Y3ScO6 (R-3), In substituting for Y, 1 in 12 | CAM-B3LYP | theoretical largest energy gap near the Fermi level 8.693 eV | theoretical energy of the lowest unoccupied state relative to the highest occupied state 8.693 eV
fergusonite YNbO4 (#15), Pd-on-Nb substitution, 1 in every 8 substituted | DD-RSH-CAM (remark: doubtful) | theoretical largest energy gap near the Fermi level 2.615 eV; vs lab value: undoped YNbO4 (monoclinic fergusonite, C2/c): band gap 4.55 eV (powder, UV-vis diffuse reflectance)
Pb4Sn2SeTe5 (P3m1), Sb substituting for Sn (next to 3 Se and 3 Te), 1 in 6 | r²SCAN | theoretical largest energy gap near the Fermi level 0.587 eV | theoretical energy of the lowest unoccupied state relative to the highest occupied state 0.000 eV
1T-HfS2 (#164), Pd-on-Hf substitution, 1 in every 9 substituted | HSE | theoretical largest energy gap near the Fermi level 1.519 eV | theoretical energy of the lowest unoccupied state relative to the highest occupied state 1.519 eV; vs lab value: undoped HfS2 (1T layered, P-3m1): band gap 2.0 eV
K2B2S7 (#2), neutral S vacancy defect (site 2 of 4), supercell size: 44 atoms | GGA-PBEsol (remark: doubtful: it relaxed to a cell whose proportions differ from the given one's by over 8%) | theoretical largest energy gap near the Fermi level 2.239 eV | theoretical energy of the lowest unoccupied state relative to the highest occupied state 2.239 eV
GaAl5P2As4 (#156), neutral Al vacancy defect (site 2 of 5), supercell size: 48 atoms | r²SCAN (remark: doubtful: the moment doesn't fit the electron count, so bands are partly filled on this k-mesh) | theoretical largest energy gap near the Fermi level 1.036 eV | theoretical energy of the lowest unoccupied state relative to the highest occupied state 0.000 eV
Ca2Al2O5 (#46), Zn-on-Ca substitution, 1 in every 8 substituted | GW (G0W0 from HSE06) | theoretical largest energy gap near the Fermi level 5.869 eV | theoretical energy of the lowest unoccupied state relative to the highest occupied state 5.869 eV
Ca4Sn3GeN8 (#166) | LDA | theoretical largest energy gap near the Fermi level 1.250 eV | theoretical energy of the lowest unoccupied state relative to the highest occupied state 1.250 eV
RbK2LaI6 (#146), neutral La antisite on the K site (site 2 of 2), supercell size: 30 atoms | PBE0 | theoretical largest energy gap near the Fermi level 3.585 eV | theoretical energy of the lowest unoccupied state relative to the highest occupied state 1.202 eV
MgSiO3 post-perovskite (Cmcm), Cr substituting for Si, 25% Cr | HSE | theoretical largest energy gap near the Fermi level 2.459 eV | theoretical energy of the lowest unoccupied state relative to the highest occupied state 2.459 eV | total spin moment per cell 2 μB | largest on-site spin moment 1.805 μB; vs lab value: undoped MgSiO3 (enstatite, Pbca): band gap 8.8 eV (300 K, normal-incidence specular reflectance)
BaZrF6 (Cmme), Cl substituting for F (3-fold site), 1 in 24 | GGA-PBEsol | theoretical largest energy gap near the Fermi level 5.162 eV | theoretical energy of the lowest unoccupied state relative to the highest occupied state 5.162 eV
Na2ThAs2 (#164), neutral As vacancy defect, supercell size: 45 atoms | GGA-PBEsol | theoretical largest energy gap near the Fermi level 0.501 eV | theoretical energy of the lowest unoccupied state relative to the highest occupied state 0.000 eV